Simulation summary

| compound | symmetry | case | theory | remark | theoretical band gap E_g [eV] | measured |
|---|---|---|---|---|---|---|
| BaAuBiSe₃ | P2₁/m | (010) slab, 8.5 Å thin film | DFT-HSE06 | doubtful: the cells may differ in a second way, such as a distortion that only some of them made, so their differences needn't come from the stated change | 1.9 | - |
| Ti₂VMo₂ | - | (0001)-oriented slab, thickness t ≈ 14 Å (ordered-cell indices) | DFT-HSE06 | - | 0.0 | - |
| ZrTi₂Pt₄Si₄ | Imm2 | - | HISS | - | 0.0 | - |
| Zr3Pt2AuAl3 | P-62m | (10-10) surface, 5.9 Å film | DFT-HSE06 | - | 0.0 | - |
| LuSn₂ | - | (001)-oriented slab, around 8 angstroms thick, outermost lutetium swapped out for yttrium | DFT-r2SCAN | - | 0.0 | - |
| delafossite ScCuO2 | R-3m | (11-20) surface, 9.6 Å film | HISS | - | 4.2 | bulk ScCuO2 (3-layer polytype, R-3m): optical gap 3.88 eV (powder, UV-vis absorption spectra) |
| Rh₃Zn₂Al | Cmmm | (010) slab, 6.3 Å thin film | DFT-HSE06 | - | 0.0 | - |
| Rb₃OI | P6₃/mmc | (112̄0) slab, 11.6 Å thin film | DFT-HSE06 | - | 1.4 | - |
| Cs₂PbSbH | P2₁/m | - | DFT (LDA) | doubtful: the gap is so narrow that the bands may be crossed or inverted | 0.1 | - |
| Cd₃SSeTe | P6₃mc | - | DFT-HSE06 | - | 0.9 | - |
| Mn₃Co | P6₃/mmc | (0001) slab, 7.8 Å thin film | DFT-r2SCAN | - | 0.0 | - |
| CoCu₂Al | C2/m | (010) slab, 5.4 Å thin film | r2SCAN+rVV10 | - | 0.0 | - |